Simulation summary

Crystal  Symmetry  System  Functional  Remark  top zone-centre optical mode [cm⁻¹]  experiment
CaHgZn2S4  P3m1, No. 156  -  MACE-MPA-0 (machine-learned potential)  without LO-TO splitting  338  -
PtCuSn2  P-3m1, No. 164  -  GGA-PBE  without LO-TO splitting  207  -
dhcp Co  P63/mmc, No. 194  -  GGA-PBEsol  without LO-TO splitting  255  -
AlAg3  Pm-3m, No. 221  -  EAM (force field)  without LO-TO splitting  232  -
CdZnTe2  P-4m2  -  PET-OMat-S (machine-learned potential)  without LO-TO splitting  163  -
KLiNb2Se6  R32, No. 155  -  MACE-MPA-0 (machine-learned potential)  without LO-TO splitting  238  -
Sr2SiN2Cl2  C2/m, No. 12  -  r2SCAN+rVV10  without LO-TO splitting  1286  -
HfZrI8  P2, No. 3  -  PBE+D3(BJ)  without LO-TO splitting  219  -
GeSi3  C2, No. 5  -1.5% (001) biaxial strain  MACE-MPA-0 (machine-learned potential)  without LO-TO splitting  424  Si0.75Ge0.25 (diamond-type random alloy, Fd-3m): highest zone-centre phonon 502 cm⁻¹ (film, 300 K, Raman scattering)
Be  P63/mmc  +0.8% biaxial strain in the (0001) plane  GGA-PBEsol  without LO-TO splitting  694  -
CrB4  Immm, No. 71  -  GGA-PBEsol  without LO-TO splitting  962  -
AlCu  P-6m2, No. 187  +0.8% (0001) biaxial strain  EAM (force field)  doubtful: it relaxed to a cell whose proportions differ from the given one's by over 8%; without LO-TO splitting  288  -
PtS  P42/mmc, No. 131  +3% (100) biaxial strain  DFT-LDA  without LO-TO splitting  447  -
BiSb  R3m, No. 160  uniaxial strain ∥ [0001]: +4.5%  MACE-MPA-0 (machine-learned potential)  doubtful: it relaxed to a cell whose proportions differ from the given one's by over 8%; without LO-TO splitting  141  -
HfTiO4  I-4m2, No. 119  -  GGA-PBE  without LO-TO splitting  660  -
rocksalt YAs  -  -  AM05  without LO-TO splitting  188  -
RbLaZr2O6  P4/mmm, No. 123  -  SevenNet-l3i5 (machine-learned potential)  without LO-TO splitting  729  -
H4MgZnO4  C2/m, No. 12  +1.5% uniaxial deformation along [010], cell otherwise fixed  PBE+D3(BJ)  without LO-TO splitting  3704  -
Li4H3O3Cl  P21/m, No. 11  -  GGA-PBE  without LO-TO splitting  3692  -
SnSiO4  C2221, No. 20  uniaxial strain ∥ [100]: +2.4%  GGA-PBE  without LO-TO splitting  1023  -
ZrS2  -  nanosheet  GGA-PBE  without LO-TO splitting  333  -
Ta2TiN3  P-6, No. 174  -  PET-OMat-S (machine-learned potential)  without LO-TO splitting  668  -
LiAgTa2O6  R3, No. 146  -  MACE-MPA-0 (machine-learned potential)  without LO-TO splitting  889  -
RbYS2  R-3m, No. 166  +2% (11-20) biaxial strain  r2SCAN meta-GGA  without LO-TO splitting  268  -